First-principles data

Gd$_{15}$LuCu$_{16}$O$_{48}$ (R3) was studied in HSE, where its V/N equals 10.8 Å³ per atom.
Within r²SCAN, half-Heusler yttrium palladium bismuthide (F-43m) is found to have a V/N of 24.9 Å³ per atom.
Experiment gives Cd2V2O7 (P-1) a volume of 12.79 Å³/atom (296 K, diffraction). Within r²SCAN, cadmium pyrovanadate (Fd-3m) is found to have a V/N of 11.1 Å³ per atom.
NaCuSn$_3$ (I4mm) was studied in r²SCAN, where its V/N equals 25.1 Å³ per atom.
Hg$_2$BeTe$_3$ (Cmc2$_1$) was studied in r2SCAN+rVV10, where its V/N equals 29.9 Å³ per atom.
Within r²SCAN, Fe$_2$Zn (P-3m1) is found to have a V/N of 12.5 Å³ per atom.
Within r2SCAN+rVV10, Sn$_3$Te (P4/mmm) is found to have a V/N of 29.5 Å³ per atom.
Ca$_2$Pd$_9$As$_3$ (C2/c) was studied in r²SCAN, where its V/N equals 16.8 Å³ per atom.
Bi$_{11}$In$_{20}$SbSe$_{48}$ (F222) (no spin) was studied in HSEsol, where its V/N equals 27.7 Å³ per atom.
Lu$_6$In$_5$BO$_{18}$ (Cm) was studied in r2SCANh, where its V/N equals 12.9 Å³ per atom.
LaIrAs (I4$_1$md) was studied in r²SCAN, where its V/N equals 22.2 Å³ per atom.
WMo$_7$F$_{48}$ (Im-3m) was studied in HSE06+D3, where its V/N equals 18.4 Å³ per atom.
TiIr$_3$O$_8$ (Immm) was studied in r²SCAN, where its V/N equals 10.6 Å³ per atom.
Experiment gives Ag3Sn (Pmmn) a volume of 18.49 Å³/atom (diffraction). Within GGA-PBEsol, epsilon-Ag3Sn (Pmmn) is found to have a V/N of 18.2 Å³ per atom.
La3Rh2 (R-3) was studied in r²SCAN, where its V/N equals 26.5 Å³ per atom.
LiCa$_4$Ag$_3$ (Pmm2) was studied in GGA-PBEsol, where its V/N equals 26.6 Å³ per atom.
Within r²SCAN, Ir2ZnSi (Fm-3m) is found to have a V/N of 13.1 Å³ per atom.
Within r²SCAN, Y$_2$Rh$_2$Zn (Immm) is found to have a V/N of 19.8 Å³ per atom.
Mn4Cu2Ga2N (P4/mmm) was studied in r²SCAN, where its V/N equals 12.8 Å³ per atom.
Within r2SCAN+rVV10, cesium bismuthide (Fm-3m) is found to have a V/N of 49.1 Å³ per atom.
Within HSE, La$_3$YSc$_4$O$_{12}$ (Pm) is found to have a V/N of 13.0 Å³ per atom.
TaS5 (Cmcm) was studied in rev-vdW-DF2, where its V/N equals 20.9 Å³ per atom.
Within r²SCAN, DyMo6Se8 (R-3) is found to have a V/N of 20.5 Å³ per atom.
Experimentally, LiAuS (Fddd) has a volume of 18.69 Å³/atom (153 K, diffraction). LiAuS (Fddd) was studied in r²SCAN, where its V/N equals 19.1 Å³ per atom.